DFT results

crystal & symmetry & case & theory & remark & result & experiment \\
\hline
C22H14N2O2S & C2/c & - & rVV10 & - & computed band gap 1.60 eV & - \\
triclinic C11H17NSe3 & P1 & - & r2SCAN+D4 & doubtful: the cell isn't fully relaxed & volume 10.5 Å3/atom & - \\
cubic Cs3AsF6 & Fm-3m & - & HSE06 hybrid DFT & - & computed minimum direct energy gap 5.716 eV & - \\
tetragonal PdFeSb & P4/nmm & 90° spiral spin structure & HSE06 hybrid DFT & - & density of states N(E) averaged over approximately EF ± 0.4 eV 0.376 states/eV per atom; largest on-site spin moment 3.146 Bohr magnetons & - \\
monoclinic barium orthosilicate & P21/m & biaxially strained by -1.2% in the (100) plane & r2SCAN-L & - & electron band mass 0.48 mₑ & - \\
monoclinic Fe2Eu3O5 & C2/m & - & PBE+U & - & magnetic moment 0.00 μB per atom & - \\
tetragonal Pb2NiCoZr2 & P-4m2 & - & r2SCAN meta-GGA & - & incompressibility 116 GPa & - \\
BiGaCl6 & R-3 & - & DFT (PBEsol) & - & elastic stiffness c33 56.34 GPa; elastic stiffness c44 26.07 GPa; Poisson's ratio (Voigt–Reuss–Hill average) 0.236; longitudinal acoustic velocity (polycrystalline average) 3.481 km/s; vt (polycrystal) 2.046 km/s; elastic Debye temperature θD 232.4 K & - \\
rhombohedral Pb4SnS5 & R-3m & - & HSE06 hybrid DFT & - & computed band gap 0.61 eV & Pb0.8Sn0.2S (alloy, Pnma): band gap 1.22 eV (295 K, diffuse reflectance) \\
Ca2B2SiO7 & P-421m & - & DFT (PBEsol) & - & ΔEf -2.96 eV atom⁻¹ & - \\
tetragonal FeMnSi4 & P4/mmm & - & EV93 & - & magnetic moment 0.09 μB per atom & - \\
hexagonal Ta5Sc & P-62m & 1 GPa & optB88-vdW & - & volume 19.0 Å3/atom & - \\
CsGeBiI6 & P-31c & - & DFT (PBEsol) & - & ⟨ε∞⟩ 4.708; orientationally averaged refractive index in the long-wavelength limit 2.170 & - \\
tetragonal ordered Mg0.25Zn0.75Ni & P4/mmm & - & DFT (PBEsol) & - & volume 11.9 Å3/atom & - \\
orthorhombic Al5GaCo6 & Cmmm & biaxially strained by +1% in the (001) plane & WC & - & computed band gap 0.00 eV & - \\
ZrSiC2 & P3m1 & - & revTPSS & doubtful: it includes the strain energy of another functional's geometry & ΔEf -0.09 eV atom⁻¹ & - \\
tetragonal sodium lanthanum titanate & P4/mmm & 5 GPa & r2SCAN meta-GGA & - & (V − V0)/V0 -2.394 % & - \\
tetragonal ScZn2PN4 & I-4 & - & DFT (PBEsol) & - & elastic stiffness c13 145.7 GPa; elastic stiffness c33 271.0 GPa; elastic stiffness c44 85.37 GPa; Poisson's ratio (Voigt–Reuss–Hill average) 0.323; longitudinal acoustic velocity (polycrystalline average) 7.458 km/s; vt (polycrystal) 3.816 km/s & - \\
UPO & P4/nmm & - & r2SCAN meta-GGA & doubtful & incompressibility 127 GPa & - \\
IrCuAl2 & Cmme & - & r2SCAN+rVV10 & - & density of states N(E) averaged over approximately EF ± 0.2 eV 0.071 states/eV per atom & - \\
laitakarite (Bi4Se3) & R-3m & - & HSE06+D3(BJ) & - & volume 28.7 Å3/atom & volume 30.08 Å³/atom (diffraction) \\
NbPtS4 & P2/m & - & DFT-LDA & - & density of states N(E) averaged over approximately EF ± 0.2 eV 0.593 states/eV per atom & - \\
WMo6 & C2/m & - & SG4 & - & density of states N(E) averaged over approximately EF ± 0.2 eV 0.615 states/eV per atom & - \\
trigonal Cd2PbS3 & P3m1 & - & r2SCAN meta-GGA & - & electron band mass 0.82 mₑ & - \\